ordered Cd0.5Zn0.5Te (space group P3m1), +1% biaxial strain in the (0001) plane
functional: r2SCAN
calculated E_gap: 1.24 eV

AlGaCuS4, 2D sheet
functional: PBE
calculated E_gap: 0.00 eV

PbRu2SnO6 (space group P4/mmm)
functional: rVV10
calculated E_gap: 0.00 eV

In3Ga2As5 (space group I-4m2)
functional: LAK
calculated E_gap: 0.38 eV

β-CoGa, -0.8% uniaxial strain along [111]
functional: revPBE+SOC
calculated E_gap: 0.00 eV

GeTeO4 (space group Cmmm)
functional: mBJ
calculated E_gap: 1.20 eV

B4N3P (space group P-6m2)
functional: PBE0
calculated E_gap: 0.98 eV

InGa3Al2N6 (space group R3), +3% biaxial strain in the (0001) plane, other dimensions held
functional: HSE06@PBE
calculated E_gap: 2.71 eV

SrPbTi2O6 (space group Cmcm)
functional: PBEsol0
calculated E_gap: 3.33 eV
experiment: Pb0.5Sr0.5TiO3 (alloy): optical gap 3.55 eV (film)

AlPb2TaO6 (space group Pmm2)
functional: HSE06
calculated E_gap: 2.57 eV

Li2O (space group Fm-3m), at 4 GPa
functional: HSE06@PBE
calculated E_gap: 6.77 eV
experiment: Li2O (Fm-3m) at ambient pressure: band gap 8.0 eV

Rb2Mg2SbBi (space group P4mm), +2% uniaxial strain along [001]
functional: GW (G₀W₀@PBE)
calculated E_gap: 0.87 eV

RuCo11 (space group Pmm2), -2% biaxial strain in the (001) plane
functional: PBE
calculated E_gap: 0.00 eV

ordered SnS1.5Se0.5 (space group Imm2), +1.5% biaxial strain in the (001) plane, other dimensions held
functional: PBEsol
calculated E_gap: 0.69 eV

Ti3MoN2 (space group Imm2)
functional: WC
calculated E_gap: 0.00 eV

InGa2N3 (space group Cm)
functional: HSE06@PBE
calculated E_gap: 1.85 eV

Hf3V3Al6C10 (space group P-3m1)
functional: PBE
calculated E_gap: 0.00 eV

GeS2O6 (space group P21/c)
functional: PBEsol
calculated E_gap: 3.22 eV

PtIr (space group R-3m)
functional: PBEsol
calculated E_gap: 0.00 eV

ordered WSe1.25Te0.75 (space group Cm), +1.6% biaxial strain in the (100) plane
functional: PBE+D3(BJ)
calculated E_gap: 0.73 eV

CuPt-ordered InGaP2 (space group R3m), -1.5% biaxial strain in the (0001) plane
functional: PBEsol
calculated E_gap: 0.73 eV
experiment: unstrained InGaP2 (CuPt-ordered, R3m): band gap 1.8 eV (298 K, spontaneously ordered sample, approximate value)

HfSn3O8 (space group C222)
functional: HSE06
calculated E_gap: 4.19 eV

2H-AlP
functional: B3PW91
calculated E_gap: 3.30 eV
experiment: AlP (F-43m): band gap 2.45 eV (300 K, indirect absorption edge)

ordered Sn0.5Si0.5O2 (space group F-43m)
functional: HSE06@PBE
calculated E_gap: 4.91 eV

MgGeN2 (space group P3m1), +1% biaxial strain in the (0001) plane, other dimensions held
functional: PBE+D3(BJ)
remark: doubtful: the gap is so narrow that the bands may be crossed or inverted
calculated E_gap: 0.05 eV
experiment: MgGeN2 (Pna21): band gap 4.28 eV (film, optical transmittance)

alpha-NaH2N, +4.5% uniaxial strain along [001], other dimensions held
functional: HSE06@PBE
calculated E_gap: 3.25 eV

ordered Zr0.5Hf0.5Se2 (space group P-4m2)
functional: HSE06@PBE
calculated E_gap: 1.11 eV

Ni6MoSi6 (space group P6/mmm), +2.4% biaxial strain in the (0001) plane, other dimensions held
functional: PBE
calculated E_gap: 0.00 eV

TiPtS2Se2 (space group P-3m1)
functional: WC
calculated E_gap: 0.00 eV

3C-SiC (space group F-43m), -2% biaxial strain in the (001) plane
functional: PBE
calculated E_gap: 1.22 eV
experiment: unstrained SiC (β (cubic, diamond-type), F-43m): band gap 2.2 eV

AgSrAsS3 (space group Cc)
functional: HSE06@PBE
calculated E_gap: 2.99 eV

Sr3Hf3Al16 (space group C2/m)
functional: PBE
calculated E_gap: 0.00 eV